crystal; symmetry; case; functional; remark; ω_max(Γ) [cm^-1]; expt.
YNbN2S; P-6m2, No. 187; uniaxial [0001] strain of +1%, laterally clamped; PBEsol; without LO-TO splitting; 797; -
In2GaAlS6; P-6m2, No. 187; -; PBE; without LO-TO splitting; 418; -
SnGeC4; P3m1, No. 156; -; PET-MAD-S 1.6 (machine-learned potential); without LO-TO splitting; 1176; -
cubic WO3; -; (001) plane strained biaxially by +3%; PBEsol; without LO-TO splitting; 571; -
SrPbTi2O6; P4mm; -; r2SCAN; without LO-TO splitting; 776; -
Al5P2As3; R3m; -; PBEsol; without LO-TO splitting; 449; -
CoNi2Ru; Cmmm, No. 65; -; MACE-MPA-0 (machine-learned potential); without LO-TO splitting; 242; -
CsNC; Amm2, No. 38; at the lattice parameters of CsNO; r2SCAN; without LO-TO splitting; 2147; -
MnPtNiIn; F-43m; -; PET-OMat-S (machine-learned potential); without LO-TO splitting; 182; -
Co2PtNi; C2/m; -; EAM (force field); without LO-TO splitting; 289; -
TiFePd3Ni3; P-4m2, No. 115; -; SevenNet-l3i5 (machine-learned potential); without LO-TO splitting; 245; -
HgZnS2; P3m1, No. 156; +0.8% axial strain in the [0001] direction; PW91; without LO-TO splitting; 328; -
SiO2; I41/amd, No. 141; -1.6% axial strain in the [100] direction; BKS (force field); without LO-TO splitting; 1045; unstrained SiO2 (rutile (stishovite), P42/mnm): highest zone-centre phonon 967 cm⁻¹ (Raman scattering)
InBNAs; R3m; -; PET-OMat-S (machine-learned potential); without LO-TO splitting; 921; -
ZrCuSi2; P4/nmm, No. 129; (001) plane strained biaxially by -2%; PET-MAD-S 1.6 (machine-learned potential); without LO-TO splitting; 379; -
rock-salt HfC; Fm-3m; -2.4% biaxial strain in the (001) plane, other dimensions held; PBE; without LO-TO splitting; 497; -
CdZnS2; R3m; -1.5% biaxial strain in the (10-10) plane, other dimensions held; PET-OMat-S (machine-learned potential); without LO-TO splitting; 324; -
TaSi4C5; P3m1; -; GFN1-xTB (tight binding); without LO-TO splitting; 807; -
Pb2SSe; R-3m, No. 166; (0001) plane strained biaxially by -1.5%; PBE; without LO-TO splitting; 186; -
MoSSe; P-6m2, No. 187; (0001) plane strained biaxially by -1%; PBE+D3(BJ); without LO-TO splitting; 460; MoSSe (Janus 2H-type monolayer, P3m1): highest zone-centre phonon 441 cm⁻¹ (monolayer, 298 K, Raman)
SnSi3; P3m1, No. 156; -; PET-MAD-S 1.6 (machine-learned potential); without LO-TO splitting; 484; -
BiSbSe3; R3m, No. 160; -; LDA; without LO-TO splitting; 199; -
AuCu3-type LaSn3; -; +2.25% axial strain in the [001] direction; PBE; without LO-TO splitting; 137; -
CsLiO; Cmcm, No. 63; -; PBEsol; without LO-TO splitting; 815; -